Crystal	Space group	Theory	Average volume per atom [Å³/atom]	observed
D023 HfAl3	I4/mmm	BEEF-vdW	17	-
ilmenite NaBiO3	R-3	SCAN	14	volume = 14.30 Å³/atom (diffraction)